Compound	Symmetry	Case	measured	Method	Remark	Result
zinc-blende AlAs	F4̄3m, no. 216	-	thermal conductivity = 0.8 W/(cm K) (zincblende)	DFT (PBEsol)	-	orientation-averaged phonon thermal conductivity at 300 K 74.66 W/mK; mean κ_lat of the monoisotopic crystal at T = 300 K 74.66 W/mK
marcasite FeS2	Pnnm	at 10 GPa	FeS2 (Pa-3) at ambient pressure: thermal conductivity = 47.8 W/(m K) (single crystal, 295 K)	PET-OMAD-S (machine-learned potential)	-	orientation-averaged phonon thermal conductivity at 300 K 89.75 W/mK; mean κ_lat of the monoisotopic crystal at T = 300 K 96.50 W/mK
wurtzite GeC	-	under biaxial strain of -1% in the (0001) plane	-	PET-OMAD-S+D3(BJ) (machine-learned potential)	-	orientation-averaged phonon thermal conductivity at 300 K 282.6 W/mK; in-plane (⊥ c) lattice thermal conductivity at 300 K 294.0 W/mK; c-axis lattice thermal conductivity at 300 K 259.6 W/mK; mean κ_lat of the monoisotopic crystal at T = 300 K 953.4 W/mK
tetragonal Al₂GaInN₄	I4̄, no. 82	-	-	PET-OMat-S (machine-learned potential)	-	orientation-averaged phonon thermal conductivity at 300 K 50.28 W/mK; in-plane (⊥ c) lattice thermal conductivity at 300 K 52.48 W/mK; c-axis lattice thermal conductivity at 300 K 45.86 W/mK; mean κ_lat of the monoisotopic crystal at T = 300 K 51.34 W/mK
β-cristobalite SiO₂	I4̄2d, no. 122	uniaxial [001] strain of +2%	unstrained SiO2 (P3121): thermal conductivity = 6.21 W/(m K) (single crystal, in the basal plane, 300 K, TPRC recommended value from compiled measurements); unstrained SiO2 (amorphous, fused quartz): thermal conductivity = 1.38 W/(m K) (300 K); unstrained SiO2 (α-quartz, P3121): thermal conductivity = 12 W/(m K) (along c, 273 K)	PET-OMAD-S+D3(BJ) (machine-learned potential)	-	orientation-averaged phonon thermal conductivity at 300 K 14.95 W/mK; in-plane (⊥ c) lattice thermal conductivity at 300 K 15.23 W/mK; c-axis lattice thermal conductivity at 300 K 14.38 W/mK; mean κ_lat of the monoisotopic crystal at T = 300 K 14.97 W/mK
rock-salt MgSe	Fm-3m	-	-	DFT (PBEsol)	-	orientation-averaged phonon thermal conductivity at 300 K 12.19 W/mK; mean κ_lat of the monoisotopic crystal at T = 300 K 12.56 W/mK
cubic Li₂O	Fm3̄m, no. 225	under biaxial strain of +1% in the (001) plane	-	DFT (PBEsol)	doubtful	orientation-averaged phonon thermal conductivity at 300 K 16.77 W/mK; in-plane (⊥ c) lattice thermal conductivity at 300 K 16.91 W/mK; c-axis lattice thermal conductivity at 300 K 16.50 W/mK; mean κ_lat of the monoisotopic crystal at T = 300 K 17.20 W/mK
α-GaCuO₂	-	under biaxial strain of +2% in the (0001) plane	-	DFT (PBEsol)	doubtful	orientation-averaged phonon thermal conductivity at 300 K 21.75 W/mK; in-plane (⊥ c) lattice thermal conductivity at 300 K 15.80 W/mK; c-axis lattice thermal conductivity at 300 K 33.67 W/mK; mean κ_lat of the monoisotopic crystal at T = 300 K 22.12 W/mK
zinc-blende BeSe	F4̄3m, no. 216	-	-	PET-OMat-S (machine-learned potential)	-	orientation-averaged phonon thermal conductivity at 300 K 108.3 W/mK; mean κ_lat of the monoisotopic crystal at T = 300 K 265.7 W/mK
tetragonal Al₂AsP	P4̄m2, no. 115	m/n superlattice, m = 2, n = 2	-	DFT (PBEsol)	-	orientation-averaged phonon thermal conductivity at 300 K 38.55 W/mK; in-plane (⊥ c) lattice thermal conductivity at 300 K 44.06 W/mK; c-axis lattice thermal conductivity at 300 K 27.52 W/mK; mean κ_lat of the monoisotopic crystal at T = 300 K 38.55 W/mK
tetragonal HgMgSe₂	P4̄m2, no. 115	-	-	PET-MAD-S 1.6 (machine-learned potential)	-	orientation-averaged phonon thermal conductivity at 300 K 1.553 W/mK; in-plane (⊥ c) lattice thermal conductivity at 300 K 1.785 W/mK; c-axis lattice thermal conductivity at 300 K 1.089 W/mK; mean κ_lat of the monoisotopic crystal at T = 300 K 1.575 W/mK
rock-salt CaSe	-	-	-	DFT (PBEsol)	-	orientation-averaged phonon thermal conductivity at 300 K 14.97 W/mK; mean κ_lat of the monoisotopic crystal at T = 300 K 16.29 W/mK
cubic Mg₂SiO₄	Fd3̄m, no. 227	uniaxial [001] strain of +1.6%	unstrained Mg2SiO4 (Pnma): thermal conductivity = 0.034 W/(cm K) (ceramic, 298 K, sintered, bulk density 2.8 g/cm3); unstrained Mg2SiO4 (forsterite, Pnma): thermal conductivity = 5.12 W/(m K) (average over directions), thermal conductivity = 3.3 W/(m K) (ceramic)	PET-OMAD-S (machine-learned potential)	-	orientation-averaged phonon thermal conductivity at 300 K 27.95 W/mK; in-plane (⊥ c) lattice thermal conductivity at 300 K 29.05 W/mK; c-axis lattice thermal conductivity at 300 K 25.74 W/mK; mean κ_lat of the monoisotopic crystal at T = 300 K 28.66 W/mK
B3 AlP	-	under biaxial strain of +2% in the (001) plane	unstrained AlP (F-43m): thermal conductivity = 0.9 W/(cm K) (300 K); unstrained AlP (cubic, F-43m): thermal conductivity = 92 W/(m K)	PET-MAD-S 1.6 (machine-learned potential)	-	orientation-averaged phonon thermal conductivity at 300 K 106.8 W/mK; in-plane (⊥ c) lattice thermal conductivity at 300 K 108.5 W/mK; c-axis lattice thermal conductivity at 300 K 103.5 W/mK; mean κ_lat of the monoisotopic crystal at T = 300 K 106.8 W/mK
trigonal AgScSe₂	P3̄m1, no. 164	under biaxial strain of +0.75% in the (0001) plane	-	PET-OMAD-S (machine-learned potential)	-	orientation-averaged phonon thermal conductivity at 300 K 0.974 W/mK; in-plane (⊥ c) lattice thermal conductivity at 300 K 1.118 W/mK; c-axis lattice thermal conductivity at 300 K 0.686 W/mK; mean κ_lat of the monoisotopic crystal at T = 300 K 0.976 W/mK
cubic CdF₂	-	-	thermal conductivity = 4.3 W/(m K) (300 K)	PET-OMAD-S (machine-learned potential)	-	orientation-averaged phonon thermal conductivity at 300 K 3.474 W/mK; mean κ_lat of the monoisotopic crystal at T = 300 K 3.482 W/mK